r²SCAN run on Mg3Y3RhSi2 (space group #189) finished: density of states within about 0.2 eV of the Fermi energy = 0.459 states/eV per atom
GGA-PBEsol run on SrLaAuS3 (space group #63) finished: volume per atom = 24 A^3/atom
PET-OMat-S (machine-learned potential) run on Si4Ge3Sn (space group #160) finished: frequency of the lowest Γ-point optical mode (negative values denote imaginary frequencies) = 43.95 1/cm
GGA-PBEsol run on V2S3 (space group R-3c), at 4 GPa finished: density of states within about 0.2 eV of the Fermi energy = 0.433 states/eV per atom
N12 run on CsK2Br3 (space group #164) finished: elastic tensor component C13 = 9.09 GPa, elastic tensor component C33 = 18.84 GPa, elastic tensor component C44 = 9.39 GPa, νH = 0.266, polycrystalline P-wave velocity = 2.606 km/s, polycrystalline transverse sound velocity = 1.471 km/s
GGA-PBEsol run on K4H4TeSSe2 (space group #8) finished: frequency of the lowest Γ-point optical mode (negative values denote imaginary frequencies) = 30.91 1/cm, mean electronic dielectric constant ε∞ = 3.380, mean long-wavelength refractive index = 1.839
PET-OMat-S+D3(BJ) (machine-learned potential) run on W3MoS2Se6 (space group P3m1) (remark: without LO-TO splitting) finished: ω_max(Γ) = 418 1/cm
PET-OMat-S (machine-learned potential) run on BaCu3O4 (space group #65), +1% biaxial strain in the (010) plane finished: volume per atom = 16 A^3/atom [lab value: unstrained BaCu3O4 (Cmmm): volume = 14.97 Å³/atom (diffraction)]
LDA run on ZrGeO4 (space group I41/amd) (remark: doubtful: it includes the strain energy of another functional's geometry) finished: formation energy = -3.0 eV per atom
GW (G0W0@PBEsol) run on Li4BaP2 (space group #166), on the lattice of Li4BaAs2 finished: theoretical minimum direct band gap = 2.025 eV
GGA-PBEsol run on AuCu2PSe4 (space group #121) finished: formation energy = -0.1 eV per atom
GGA-PBEsol run on MgBe2Zn2Te5 (space group #160) finished: formation energy = -0.4 eV per atom